crystal & space group & case & method & remark & result & experiment \\
\hline
Sn2SiGeO8 & Cmmm & - & rigid-ion Morse (force field) & - & alloy formation enthalpy from the Cmmm parent compounds SnGeO$_4$ and SnSiO$_4$ 5.325 meV per atom & - \\
intermetallic LaPd$_2$Zn & P6$_3$/mmc, No. 194 & - & GGA-PBEsol & - & atomic volume 19.7 Å³ per atom & - \\
B1 InP(110) surface & - & 9.8 Å thick & GGA-PBEsol & - & WF 4.66 eV & InP (F-43m): work function 4.65 eV ((110) face) \\
nickel palladium germanide (NiPdGe$_2$) & Pmn2$_1$, No. 31 & - & SCAN & doubtful: it includes the strain energy of another functional's geometry & ΔE$_f$ -0.39 eV atom⁻¹ & - \\